At the PBE+D3(BJ) level, VPtTe4 in P2/m shows a D_calc of 8.477 g/cm³, a mean nearest-neighbour (NN) spacing of 2.694 angstrom, an a-axis length of 5.637 angstrom, a cell parameter along the b axis of 3.839 angstrom, a lattice parameter c of 6.848 angstrom and a β (conventional cell) of 90.74 deg.

According to PBE, GeO8Si2Sn in P2/m has a D_calc of 5.405 g/cm³, a mean nearest-neighbour (NN) spacing of 1.839 angstrom, an a-axis length of 5.777 angstrom, a cell parameter along the b axis of 6.291 angstrom, a lattice parameter c of 6.975 angstrom and a β (conventional cell) of 114.5 deg.

According to PBEsol, the tantalum niobium carbide TaNb2C3 in P-6m2 has a D_calc of 9.833 g/cm³, a mean nearest-neighbour (NN) spacing of 2.256 angstrom, an a-axis length of 3.025 angstrom, a lattice parameter c of 8.582 angstrom and a mean bond length between the C site and its 6 nearest neighbours of 2.258 angstrom.

According to PBE, the palladium zirconium phosphide PdZrP2 in P4/nmm has a D_calc of 6.699 g/cm³, a mean nearest-neighbour (NN) spacing of 2.606 angstrom, an a-axis length of 3.739 angstrom, a lattice parameter c of 9.206 angstrom and a mean bond length between the Pd site and its 8 nearest neighbours of 2.578 angstrom.

According to PBEsol, LuMn2AlAs in I4mm has a D_calc of 8.135 g/cm³, a mean nearest-neighbour (NN) spacing of 2.510 angstrom, an a-axis length of 3.851 angstrom, a lattice parameter c of 10.64 angstrom and a mean bond length between the Lu site and its 16 nearest neighbours of 3.139 angstrom.

According to r²SCAN, rutile NbO2 in P42/mnm has a D_calc of 5.874 g/cm³, a mean nearest-neighbour (NN) spacing of 2.005 angstrom, an a-axis length of 4.945 angstrom, a lattice parameter c of 2.889 angstrom and a mean bond length between the Nb site and its 6 nearest neighbours of 2.052 angstrom. When it is measured, the density is 5.9 g/cm³ (rutile type) and a = 4.84, c = 2.99 Å (rutile type, powder).

At the PBEsol level, the sodium silver iodide NaAg3I4 in P-43m (+1.5% biaxial strain parallel to (001)) shows a D_calc of 4.911 g/cm³, a mean nearest-neighbour (NN) spacing of 2.839 angstrom, a smallest first-neighbour distance of sodium of 3.019 angstrom, a distance from sodium to the furthest atom in its first coordination sphere of 3.019 angstrom and a relative change in the (001) interplanar spacing of -2.512 %.

According to PBE, La2O7Si2 in Fd-3m (uniaxial strain ∥ [001]: -2.4%) has a D_calc of 5.854 g/cm³, a mean nearest-neighbour (NN) spacing of 1.968 angstrom, a smallest first-neighbour distance of lanthanum of 2.174 angstrom, a distance from lanthanum to the furthest atom in its first coordination sphere of 2.174 angstrom and an average Poisson strain of 0.777 %. In the lab, unstrained La2O7Si2 (monoclinic, P21/c) shows a density of 4.85 g/cm³.

According to r2SCAN+rVV10, Al2BrN in P-6m2 has a D_calc of 3.102 g/cm³, a mean nearest-neighbour (NN) spacing of 2.223 angstrom, an a-axis length of 3.180 angstrom, a lattice parameter c of 18.08 angstrom and a mean bond length between the Al site and its 3 nearest neighbours of 2.223 angstrom.

At the r2SCAN+D3(BJ) level, AsAuF4 in Cmmm shows a D_calc of 6.009 g/cm³, a mean nearest-neighbour (NN) spacing of 2.098 angstrom, a cell parameter along the b axis of 7.771 angstrom, a lattice parameter c of 3.185 angstrom and a mean bond length between the As site and its 6 nearest neighbours of 2.063 angstrom.

At the PBEsol level, the magnesium zinc mercury telluride MgZnHgTe3 in C222 shows a D_calc of 5.859 g/cm³, a mean nearest-neighbour (NN) spacing of 2.717 angstrom, an a-axis length of 6.306 angstrom, a cell parameter along the b axis of 19.25 angstrom and a lattice parameter c of 6.287 angstrom.

At the PBEsol level, CoTa2O6 in P42/mnm shows a D_calc of 8.438 g/cm³, a mean nearest-neighbour (NN) spacing of 1.990 angstrom, an a-axis length of 4.753 angstrom, a lattice parameter c of 9.003 angstrom and a mean bond length between the Co site and its 6 nearest neighbours of 2.075 angstrom. Experimentally, CoTa2O6 (P42/mnm) has a = 4.737, c = 9.176 Å (trirutile, 300 K, powder XRD Rietveld refinement).

At the PBE level, AlMo intermetallic in P4/mmm shows a D_calc of 6.631 g/cm³, a mean nearest-neighbour (NN) spacing of 2.715 angstrom, an a-axis length of 2.715 angstrom, a lattice parameter c of 4.176 angstrom and a mean bond length between the Mo site and its 12 nearest neighbours of 2.796 angstrom.

According to PBE, Ga4Sb3As in P3m1 has a D_calc of 5.249 g/cm³, a mean nearest-neighbour (NN) spacing of 2.613 angstrom, an a-axis length of 4.304 angstrom, a lattice parameter c of 14.18 angstrom and a mean bond length between the Sb site and its 4 nearest neighbours of 2.668 angstrom.

At the PBE level, zinc blende NNb in F-43m shows a D_calc of 6.580 g/cm³, a mean nearest-neighbour (NN) spacing of 2.062 angstrom, an a-axis length of 4.761 angstrom and a d_min(Nb–any atom) of 2.062 angstrom. Experiment gives NNb (phase not stated) a density of 8470 kg/m³.

According to PBE, the bismuth iron aluminum oxide Bi2FeAlO6 in P4/mmm has a D_calc of 8.849 g/cm³, a mean nearest-neighbour (NN) spacing of 2.062 angstrom, an a-axis length of 3.812 angstrom, a lattice parameter c of 7.708 angstrom and a mean bond length between the Bi site and its 12 nearest neighbours of 2.705 angstrom.

According to PBE, the barium scandium niobium oxide Ba2ScNbO6 in P4/mmm has a D_calc of 5.858 g/cm³, a mean nearest-neighbour (NN) spacing of 2.190 angstrom, an a-axis length of 4.146 angstrom, a lattice parameter c of 8.386 angstrom and a mean bond length between the Sc site and its 6 nearest neighbours of 2.129 angstrom.

At the r²SCAN level, ordered In0.5Ga0.5Sb in Pmn21 shows a D_calc of 5.574 g/cm³, a mean nearest-neighbour (NN) spacing of 2.695 angstrom, an a-axis length of 4.484 angstrom, a cell parameter along the b axis of 8.992 angstrom, a lattice parameter c of 6.326 angstrom and a mean bond length between the Sb site and its 4 nearest neighbours of 2.749 angstrom.

According to PBEsol, the barium lead chloride BaPbCl6 in R-3m has a D_calc of 4.110 g/cm³, a mean nearest-neighbour (NN) spacing of 2.640 angstrom, an a-axis length of 9.577 angstrom, a lattice parameter c of 8.505 angstrom and an average Cl-site bond length (first coordination sphere) of 2.542 angstrom.

According to PBE, the cadmium manganese selenide CdMn5Se6 in C2/m (remark: not the ground state) has a D_calc of 5.855 g/cm³, a mean nearest-neighbour (NN) spacing of 2.673 angstrom, an a-axis length of 14.04 angstrom, a cell parameter along the b axis of 3.871 angstrom, a lattice parameter c of 9.265 angstrom and a β (conventional cell) of 104.1 deg.

According to PBEsol, TaRuNiAl in P4mm has a D_calc of 11.08 g/cm³, a mean nearest-neighbour (NN) spacing of 2.578 angstrom, an a-axis length of 3.007 angstrom, a lattice parameter c of 6.094 angstrom and a mean bond length between the Ni site and its 14 nearest neighbours of 2.781 angstrom.

According to PBEsol, FeCoPt intermetallic in I4mm has a D_calc of 13.81 g/cm³, an a-axis length of 2.686 angstrom and a mean bond length between the Pt site and its 12 nearest neighbours of 2.656 angstrom.

At the PBEsol level, the lead cadmium sulfide PbCdS2 in P3m1 shows a D_calc of 7.066 g/cm³, a mean nearest-neighbour (NN) spacing of 2.791 angstrom, an a-axis length of 3.994 angstrom, a lattice parameter c of 19.58 angstrom and a mean bond length between the Cd site and its 6 nearest neighbours of 2.734 angstrom.

According to PBE, KLiNbO6Sb in R3 has a D_calc of 4.805 g/cm³, a mean nearest-neighbour (NN) spacing of 2.064 angstrom, an a-axis length of 5.530 angstrom, a lattice parameter c of 13.96 angstrom and a mean bond length between the K site and its 3 nearest neighbours of 2.589 angstrom.

According to rev-vdW-DF2, HfS3SeSn in P3m1 has a D_calc of 5.639 g/cm³, a mean nearest-neighbour (NN) spacing of 2.590 angstrom, an a-axis length of 3.680 angstrom, a lattice parameter c of 11.86 angstrom and a mean bond length between the Hf site and its 6 nearest neighbours of 2.610 angstrom.

At the PBEsol level, As2Ca4S in P3m1 shows a D_calc of 2.299 g/cm³, a mean nearest-neighbour (NN) spacing of 2.725 angstrom, an a-axis length of 4.860 angstrom, a lattice parameter c of 12.09 angstrom and an average Ca-site bond length (first coordination sphere) of 2.835 angstrom.

At the PBEsol level, FeCoPdMn intermetallic in Pmmm shows a D_calc of 9.045 g/cm³, a mean nearest-neighbour (NN) spacing of 2.535 angstrom, an a-axis length of 3.065 angstrom, a cell parameter along the b axis of 4.038 angstrom, a lattice parameter c of 4.096 angstrom and a mean bond length between the Mn site and its 12 nearest neighbours of 2.656 angstrom.

At the PBEsol level, the strontium lanthanum tantalum oxide Sr2LaTaO6 in Pmm2 shows a D_calc of 5.751 g/cm³, a mean nearest-neighbour (NN) spacing of 2.091 angstrom, an a-axis length of 3.982 angstrom, a cell parameter along the b axis of 7.822 angstrom, a lattice parameter c of 5.480 angstrom and a mean bond length between the Sr site and its 6 nearest neighbours of 2.641 angstrom.

According to r²SCAN, the hafnium tin oxide HfSnO4 in P21/c has a D_calc of 8.128 g/cm³, a mean nearest-neighbour (NN) spacing of 2.064 angstrom, an a-axis length of 5.777 angstrom, a cell parameter along the b axis of 4.790 angstrom, a lattice parameter c of 5.763 angstrom and a β (conventional cell) of 112.2 deg.

At the rev-vdW-DF2 level, Ge2Ga2Se5 in P-3m1 shows a D_calc of 5.643 g/cm³, a mean nearest-neighbour (NN) spacing of 2.654 angstrom, an a-axis length of 3.835 angstrom, a lattice parameter c of 15.70 angstrom and an average Se-site bond length (first coordination sphere) of 2.729 angstrom.

At the PBE level, Zr2HfN3 in Immm shows a D_calc of 9.309 g/cm³, a mean nearest-neighbour (NN) spacing of 2.268 angstrom, an a-axis length of 3.235 angstrom, a cell parameter along the b axis of 4.572 angstrom, a lattice parameter c of 9.721 angstrom and a mean bond length between the Hf site and its 6 nearest neighbours of 2.262 angstrom.

According to PBEsol, the tantalum germanide TaGe in P63/mmc (pressure: 4 GPa, input prototype: NiAs) has a D_calc of 13.09 g/cm³, a mean nearest-neighbour (NN) spacing of 2.681 angstrom and a d_min(Ta–any atom) of 2.681 angstrom.